Calculated properties

crystal; symmetry; case; experimental value; method; remark; result
cubic SrSi2; -; -; volume 23.26 Å³/atom (diffraction); GGA-PBEsol; -; volume per atom 22.7 Å3/atom
InGaAs2; #31; (100) slab, thickness t = 8.3 Å; -; GGA-PBEsol; -; γ_surf 0.49 J m-2
Sb4S3Se3; #11; -; -; r2SCAN+D3(BJ); -; electron effective mass m* 0.34 m_e
NiAl7; #187; -; -; EAM (force field); doubtful: it relaxed to a cell whose proportions differ from the given one's by over 8%; volume per atom 15.6 Å3/atom
HfTiO4; #109; (110) slab, thickness t = 7.1 Å; -; HSEsol; -; ionization potential (IP) 8.77 eV
Hf4C3N; R-3m; neutral C vacancy (site 1 of 2), 32-atom cell, from the pure elements; -; PET-OMat-S (machine-learned potential); -; energy of formation 2.10 eV
W4S5Se3; P3m1; Ta substituting for W (site 4 of 4), 1 in 12; -; r2SCAN meta-GGA; doubtful; "net μ_spin per cell 0.002 Bohr magnetons; maximum site-projected spin moment 0.001 Bohr magnetons"
β-NaFeO2-type ZnGeN2; -; (100) slab, thickness t = 5.4 Å; -; GGA-PBEsol; -; ionization potential (IP) 5.73 eV